Crystal; Symmetry; Case; Theory; Calculated smallest direct gap [eV]; experiment
ferroelectric sodium nitrite; -; shear strain of +3% between the [001] and [100] directions; GW (G0W0@PBE); 6.678; unstrained NaNO2 (Imm2): optical gap 3.14 eV (single crystal, 298 K, approximate, optical absorption edge)
orthorhombic perovskite sodium tantalate; Pnma, orthorhombic; -2% uniaxial deformation along [001]; PBE; 2.636; unstrained NaTaO3 (perovskite, Pnma): band gap 4.0 eV (approximate)
Pb2Cs2Cl3IBr2; Pmm2, orthorhombic; -; PBEsol; 1.524; -
WMoO6; Pmm2; -; HSE06; 1.768; -
Ge3Si3N8; P-6; -; r2SCAN; 3.765; -
anatase (titanium dioxide); -; P = 6 GPa; HSE06; 3.949; TiO2 (anatase, I41/amd) at ambient pressure: smallest direct gap 3.5 eV
GeBiSbTe4; -; two-dimensional crystal, biaxially strained in plane by -0.5%; PBEsol; 0.614; -
Zn2MgO3; C2/m, monoclinic; uniaxial ε_[100] = +1.6%, ε_⊥ = 0; PBEsol; 1.598; Zn2MgO3 (alloy, P63mc): band gap 3.99 eV (film, optical transmission)